Computed values

Within PBE, w-boron nitride in P6_3mc, hexagonal is found to have a V/N of 6.0 Å³/atom. Experiment gives BN (F-43m) a volume of 5.91 Å³/atom (diffraction). Within PBE, TiVCo2Si2 in Pmn2_1, orthorhombic is found to have a V/N of 12.5 Å³/atom. Within PBEsol, MgZnSc4S8 in F-43m, cubic is found to have a V/N of 20.6 Å³/atom. Within PET-OMat-S+D3(BJ) (machine-learned potential), HgZn2Te3 in P3m1, trigonal is found to have a V/N of 30.4 Å³/atom. Within LDA, ordered Zn0.5Cd0.5S in P-4m2, tetragonal is found to have a V/N of 21.2 Å³/atom. Within PBE, Ni2AlAs in Pmn2_1, orthorhombic is found to have a V/N of 13.5 Å³/atom. Within PBEsol, S-MgCuAl2 is found to have a V/N of 16.2 Å³/atom. In the lab, MgCuAl2 (Cmcm) shows a volume of 16.55 Å³/atom (diffraction). NbMo in Cmmm, orthorhombic was studied in r²SCAN, where its V/N equals 16.7 Å³/atom. Within r²SCAN, CaCdC2O6 in P2_1/c, monoclinic is found to have a V/N of 12.2 Å³/atom. YIn3N4 in Cmmm, orthorhombic was studied in PET-OMat-S (machine-learned potential), where its V/N equals 13.5 Å³/atom. tantalum arsenide (TaAs) in I4_1md, tetragonal was studied in PBEsol, where its V/N equals 17.1 Å³/atom. Y6Tl2SiC in Fm-3m, cubic was studied in PET-MAD-S 1.6 (machine-learned potential), where its V/N equals 26.8 Å³/atom.